Calculated properties

1. wurtzite-stannite CdCu2SiS4, at 2.5 GPa: DFT (r2SCAN) longest Cd bond length in the first coordination shell 2.534 Å, volume change -2.851 %
2. tetragonal Hg2GeTe4 [#82]: hybrid DFT (HSE06) enthalpy of formation -0.19 eV per atom
3. cubic magnesium oxide (MgO) [#223]: DFT (r2SCAN) calculated lowest direct band-gap energy E_dir 3.399 eV [experiment: MgO (rock-salt, Fm-3m): band gap 7.8 eV (approximate)]
4. triclinic In2MnS2Se2 [#1]: DFT-PBEsol net magnetization 0.71 Bohr magnetons per atom
5. MgCd2Hg3Te6 [P3m1]: DFT-PBEsol enthalpy of formation -0.33 eV per atom
6. monoclinic Mg-Co-Zn-Cu compound Mg2CoZn2Cu [#12]: HISS electronic density of states near the Fermi level (within about 0.4 eV) 0.310 states/eV per atom, isotropic shear modulus μ (Hill approximation) 47.42 GPa, Young's modulus (Voigt–Reuss–Hill average) 122.0 GPa, largest normal-mode wavenumber at the simulation cell's Brillouin-zone center 310.1 cm^-1, E_mix (ref. Mg2CoZn3 and Mg2CoCu3, both R-3m) -40.71 meV/atom, Hill-averaged Poisson ratio 0.286
7. VCr3 [Immm]: DFT (r2SCAN) electronic density of states near the Fermi level (within about 0.4 eV) 0.581 states/eV per atom, largest normal-mode wavenumber at the simulation cell's Brillouin-zone center 346.7 cm^-1
8. trigonal gallium aluminum arsenide (GaAl2As3) [#156], +1% isotropic strain within the (10-10) plane: PET-MAD-S 1.6 (machine-learned potential) volume 23.2 Å3/atom
9. 2H-CuYO2 [#194], [11-20]–[1-100] shear strain: +3.6%: PET-OMat-S (machine-learned potential) strain-induced change in total energy 4.274 meV/atom, shear stress component 2.323 GPa
10. monoclinic Ca-La-Co-Ni compound CaLa2CoNi [#6]: vdW-DF-cx electronic density of states near the Fermi level (within about 0.4 eV) 1.035 states/eV per atom
11. rhombohedral NaAsS2 [#166]: DFT (r2SCAN) volume 20.0 Å3/atom [experiment: NaAsS2 (P21/c): volume 23.13 Å³/atom (diffraction)]
12. monoclinic Sr3Ba3Te2Se4 [#5]: DFT (r2SCAN) volume 36.3 Å3/atom